DFT results

FeNi$_{3}$P$_{2}$ (C2/c), (110) surface plane, 13.5 Å film by HSE12s => theoretical band gap 0.0 eV
Mg$_{3}$Ga, (111)-oriented slab, about 12 Å thick by HISS => theoretical band gap 0.0 eV
Pt$_{2}$ZnGe$_{2}$ (P$\bar{3}$m1), (10$\bar{1}$0) surface plane, 11.2 Å film by DFT (LDA) => theoretical band gap 0.0 eV
Y2SbTe (P4/mmm), (110) surface, 12.2 Å film by DFT (LDA) => theoretical band gap 0.0 eV
Li2Ba2PSb (P-6m2) by DFT-HSE06 => theoretical band gap 1.3 eV
ReTe2 (P-1) by r2SCAN+rVV10+SOC => theoretical band gap 0.5 eV
Ta2PdAl3 (P63/mmc) by DFT-HSE06 => theoretical band gap 0.0 eV
AuCu$_{5}$Sn$_{6}$ (R$\bar{3}$), (11$\bar{2}$0) surface plane, 10.8 Å film by EV93 => theoretical band gap 0.0 eV
Ca$_{2}$CdAsSb (Cmc2$_{1}$), (100) surface plane, 6.6 Å film by DFT-PBEsol => theoretical band gap 0.3 eV
aragonite (CaCO$_{3}$), (001) surface plane, 7.9 Å film by r2SCAN+D3(BJ) => theoretical band gap 4.8 eV
Cu2P, (111) film, about 12 Å thick, with Au for the outermost Cu by DFT-r2SCAN => theoretical band gap 0.0 eV
LaPd$_{4}$In$_{2}$ (I4/mmm), (101) surface plane, 4.4 Å film by DFT-HSE06 => theoretical band gap 0.0 eV
Hf4VC5, (001) film, about 11 Å thick ({100} on the underlying cubic axes) by DFT-HSE06 => theoretical band gap 0.0 eV
K$_{2}$SCl$_{6}$ (Fm$\bar{3}$m) by DFT-HSE06 => theoretical band gap 2.9 eV
W$_{2}$Mo$_{4}$RuIr (Pmmm) by DFT-PBEsol => theoretical band gap 0.0 eV
Mg2HfGa5 (I4/mmm), (100) surface, 4.0 Å film by DFT-HSE06 => theoretical band gap 0.0 eV
HfRhCuZn (F-43m), (110) surface, 8.7 Å film by DFT-HSE06 => theoretical band gap 0.0 eV
Y$_{2}$C (P$\bar{3}$m1) by DFT-HSE06 => theoretical band gap 0.0 eV [observed: Y2C (R-3m): band gap = 0 eV (metallic, no gap)]
2H-NbTe2 (P63/mmc), sheet, 2 layers by r2SCAN+rVV10 => theoretical band gap 0.0 eV [observed: bulk NbTe2 (C2/m): band gap = 0 eV (a metal, no gap)]
HfNbTi$_{2}$O$_{8}$ (Cmmm), (100) surface plane, 9.9 Å film by DFT-PBEsol => theoretical band gap 0.0 eV
CaMgGa$_{3}$ (I$\bar{4}$m2) by AM05 => theoretical band gap 0.0 eV
RbCa$_{2}$Cl$_{5}$ (Immm), (100) surface plane, 6.3 Å film by DFT-HSE06 => theoretical band gap 5.2 eV
Cd5STe4 (I-4m2) by HSE12s => theoretical band gap 1.5 eV
LuCuSi (P63/mmc), (11-20) surface, 4.1 Å film by DFT-PBEsol (remark: doubtful: the gap is so narrow that the bands may be crossed or inverted) => theoretical band gap 0.1 eV
TaIr$_{2}$RuSi$_{2}$ (I4mm) by DFT-HSE06 => theoretical band gap 0.0 eV
NaTaBr$_{6}$ (C2/m), 2D sheet, 1 layer by r2SCAN+D3(BJ) => theoretical band gap 2.3 eV
CdHg$_{2}$Zn$_{2}$Se$_{5}$ (Imm2) by r2SCAN+rVV10 => theoretical band gap 0.3 eV
Ni$_{3}$GeSi$_{2}$, (001)-oriented slab, about 8 Å thick ({101} on the underlying tetragonal axes) by HSE12s => theoretical band gap 0.0 eV
HfTiO (P2/m) by DFT-HSE06 => theoretical band gap 0.0 eV
Ga$_{2}$Ti$_{2}$O$_{7}$ (P2$_{1}$/c), (010) surface plane, 14.7 Å film by GAM => theoretical band gap 3.0 eV
ScTi$_{4}$Ir$_{5}$ (P4/mmm) by DFT-PBEsol => theoretical band gap 0.0 eV
Cs$_{2}$SnCl$_{2}$I$_{2}$ (I4/mmm), (100) surface plane, 8.3 Å film by PBEsol+D3 => theoretical band gap 1.9 eV [observed: bulk Cs2SnCl2I2 (I4/mmm): optical gap = 2.62 eV]